Simulation summary

r2SCAN run on Eu1 Ni1 P1 in P6_3/mmc, hexagonal finished: formation energy = -1.09 eV per atom
r2SCAN+rVV10 run on O8 S2 Th1 in I4/m, tetragonal finished: magnetic moment = 0.00 μB per atom
r2SCANh run on Ra2AcSbO6 in R3 finished: volume = 18.4 Å³ per atom
r2SCAN run on O6 Tc2 Ti1 in C2/m, monoclinic finished: calculated least direct gap = 1.02 eV
r2SCAN run on Be3 Os1 Tc2 in P6_3/mmc, hexagonal finished: volume = 11.0 Å³ per atom
r2SCAN run on pentalithium aluminate (Li5AlO4) in P-4m2, tetragonal finished: volume = 9.2 Å³ per atom; vs experiment: Li5AlO4 (Pmmn): volume = 9.36 Å³/atom (diffraction)
PBEsol, at 300 K with vibrations run on Cs1 Lu1 Te5 Zn3 in R3m, rhombohedral finished: volume at 300 K with vibrations by PBEsol = 31.64 Å³ per atom
r2SCAN+rVV10 run on AcSn2Br7 in Pm finished: volume = 31.6 Å³ per atom
r2SCAN+rVV10 run on KAgTe in P63/mmc finished: volume = 30.7 Å³ per atom
r2SCAN run on Ti5Si2C3 MAX phase finished: shear modulus = 142 GPa, Young's modulus = 340 GPa
r2SCANh run on Al1 Li2 Mg1 Na1 S4 in Cc, monoclinic finished: calculated least direct gap = 4.86 eV, density = 2.06 g/cm³, energy above competing phases = 50 meV/atom
HSE06 run on ScNbO4 in P21/c finished: calculated least direct gap = 3.49 eV; vs experiment: ScNbO4 (monoclinic wolframite-type, P2/c): band gap = 4.8 eV (powder, UV-vis diffuse reflectance)
PBE run on Cu1 Rb1 Se4 Sm2 in Cmcm, orthorhombic finished: volume = 27.9 Å³ per atom; vs experiment: volume = 27.01 Å³/atom (diffraction)
a learned potential, on a structure that the potential relaxed and DFT didn't run on LuBiWSiO8 in I-4 finished: volume by a learned potential, on a structure that it relaxed and DFT didn't = 11.67 Å³ per atom, formation energy by a learned potential, on a structure that it relaxed and DFT didn't = -2.639 eV per atom, energy above rivals by a learned potential, on a structure that it relaxed and DFT didn't = 65 meV per atom
r2SCAN run on C3 Co2 Ni1 Sc3 in Ama2, orthorhombic finished: largest atomic moment = 1.40 μB, magnetisation = 0.05 T, size of the spin polarisation at Fermi level = 15 %, lead of parallel spins over the best other order = -43 meV per magnetic atom
HSE06 run on CsSnI2Br perovskite in P4/mmm, tetragonal finished: calculated band gap = 0.47 eV; vs experiment: CsSnI2Br (phase not stated): optical gap = 1.37 eV (Tauc plot)
r2SCAN run on Ag2 F6 Mn1 in P-3m1, trigonal finished: largest atomic moment = 2.46 μB, magnetisation = 0.00 T, lead of parallel spins over the best other order = -1 meV per magnetic atom
r2SCAN+rVV10 run on F6 Gd1 Na3 in P2_1/c, monoclinic finished: density = 4.02 g/cm³, energy above competing phases = 99 meV/atom, cohesive energy = 4.80 eV/atom
G₀W₀@r2SCAN, before the exciton run on Cl3 Ge1 Na1 in R3c, rhombohedral finished: calculated band gap by G0W0, before the exciton = 5.84 eV
HSE06 run on Ba2 Bi1 I1 in R-3m, rhombohedral finished: magnetic moment = 0.00 μB per atom
r2SCAN run on Li3 Nb1 S4 in I-42m, tetragonal finished: formation energy = -1.33 eV per atom
LDA run on Al2 Fe1 Ru1 in Fm-3m, cubic finished: magnetic moment = 0.27 μB per atom
HSE06 run on LiSiON in Cc finished: volume = 9.8 Å³ per atom
r2SCAN run on EuSb2O4Br in P4/mmm (remark: the magnetic order is undecided) finished: largest atomic moment = 6.01 μB, magnetisation = 0.00 T, size of the spin polarisation at Fermi level = 0.0 %, lead of parallel spins over the best other order = -2 meV per magnetic atom